Simulation summary

| Compound | Space group | System | Functional | Remark | Result | lab value |
|---|---|---|---|---|---|---|
| Sr2GaTaO6 | I4/m, tetragonal | gap: HSE06, wavelength: 589, thickness: 500 | r2SCAN with independent particles and HSE06's gap, at long wavelengths | - | long-wavelength refractive index (IPA) 1.99; IPA birefringence Δn(0) in the static limit 0.007 | - |
| Ba3InSe4Cl (112) surface | I4/mcm, tetragonal | - | r²SCAN | - | VBM depth below vacuum 5.51 eV | - |
| SrIn2Sn2 | P-3m1, trigonal | - | r2SCAN+rVV10 | - | cell volume per atom 31.1 A^3/atom | - |
| Ba3Au8 | C2/m, monoclinic | - | r²SCAN | - | net magnetization 0.00 μ_B/atom | - |
| Ca11Fe2N10 | Cm, monoclinic | - | Boltzmann equation in the hybrid HSE06 | without scattering by spins | κ_L anisotropy (max/min) at 300 K from the HSE06 phonon BTE 1.79; smallest eigenvalue of κ_lat (HSE06, phonon BTE, T = 300 K) 2.02 W/m·K; Tr(κ_ph)/3 at 300 K at the HSE06 level 2.71 W/m·K | - |
| Mg2ZrSn | P4/mmm, tetragonal | - | r²SCAN | - | ΔE_f -0.31 eV per atom | - |
| Ga2Al2Sb2O9 | Pbam | - | r2SCAN+U | - | modulus of rigidity 68 GPa; E-modulus 170 GPa | - |
| Ca3AlN3 | P63/m, hexagonal | - | r²SCAN | - | calculated band gap 1.17 eV | - |
| BaRhCu2 | R3m | - | r²SCAN | - | minimum over directions of the phonon-limited resistivity ρ at 300 K (r2SCAN, with SOC correction if any) 8.92 μΩ cm | - |
| Na5SbO5 | C2/m, monoclinic | - | HSE06 | - | calculated band gap 3.50 eV | - |
| Fe5Sn | P-3m1 | - | PBEsol | - | mass density 8.86 g/cc; E_hull (compound itself excluded from the hull) 81 meV/atom; DOS at the Fermi level 0.79 per eV per atom | - |
| YAu2Zn9 | I41/amd | - | r²SCAN | - | mass density 9.27 g/cc; E_hull (compound itself excluded from the hull) -2 meV/atom; energy of cohesion 2.33 eV per atom; DOS at the Fermi level 0.23 per eV per atom | - |
| NdFe3(BO3)4 | R32, rhombohedral | temperature: 300, mass of: Nd, mass: 40.0 | Boltzmann equation in r2SCAN+U, with Nd's mass set to 40 | without scattering by spins | Tr(κ_ph)/3 at T = 300 K from the phonon Boltzmann equation at the r2SCAN+U level, with one atomic species assigned a different mass 4.27 W/m·K; phonon thermal conductivity κ_ph in the best heat-conducting direction at 300 K with the mass of one atomic species altered (Boltzmann transport, r2SCAN with a Hubbard U correction) 4.65 W/m·K; lowest directional κ_L at 300 K (r2SCAN+U, phonon BTE, one element's mass altered) 4.07 W/m·K; lattice thermal conductivity anisotropy ratio κ_max/κ_min at 300 K (BTE, r2SCAN+U, one element's mass changed) 1.14; directionally averaged lattice thermal conductivity of the isotopically pure crystal at 300 K from the Boltzmann transport equation using r²SCAN+U, with an altered atomic mass for one element 4.30 W/m·K; a-axis lattice thermal conductivity at 300 K (BTE, r2SCAN+U, atomic mass of one element modified) 4.07 W/m·K | - |
| BaAs2 | Pc, monoclinic | - | r2SCAN+rVV10 | - | calculated lowest direct bandgap 0.56 eV | - |
| ordered Mg0.2Zn0.8S | I-4, tetragonal | - | HSE06 | - | calculated lowest direct bandgap 3.59 eV | - |
| Na5TaO5 | C2/c, monoclinic | - | HSE06 | - | calculated lowest direct bandgap 4.12 eV | - |
| Fe2Ni | Cmcm | - | r²SCAN | - | modulus of rigidity 67 GPa; E-modulus 179 GPa | - |
| Ni3CuBe2 | P4/mmm | - | r2SCAN+rVV10 | - | cell volume per atom 9.3 A^3/atom | - |
| BaMg11Au | C2/m | (021) surface | r²SCAN | - | γ_surf 0.75 J/m² | - |
| NaCuO | I4/mmm, tetragonal | - | r2SCAN+U+rVV10 | - | cell volume per atom 14.7 A^3/atom | volume 15.27 Å³/atom (diffraction) |
| Mg3Al2N4 | C2/c | - | HSE06 | - | κ_L along a at 300 K (HSE06, BTE) 8.19 W/m·K; lattice thermal conductivity along the b axis at 300 K from the Boltzmann transport equation with HSE06 8.52 W/m·K; HSE06 κ_ph(300 K) along the crystallographic c axis from the Peierls–Boltzmann equation 9.92 W/m·K; phonon mean free path at 50% cumulative lattice thermal conductivity at 300 K (BTE, HSE06) 40.6 nm; average isotopically pure lattice thermal conductivity at 300 K (BTE, HSE06) 8.96 W/m·K; four-phonon scattering fraction for heat-carrying phonons at 300 K (BTE, HSE06) 12.7 % | - |
| CdMn2Cl6 | P-31m, trigonal | - | r2SCAN+rVV10 | - | ΔE_f -1.58 eV per atom | - |
| BaMnTeO6 | P312 | - | Boltzmann equation in r2SCAN | - | relative coherence contribution to the lattice thermal conductivity at 300 K (BTE, r2SCAN) 1.74 %; average phonon broadening relative to mode frequency at 300 K from the BTE with the r2SCAN functional 0.90 % | - |
| NaNbO3 | R3c | - | r2SCANh | - | net magnetization 0.00 μ_B/atom | - |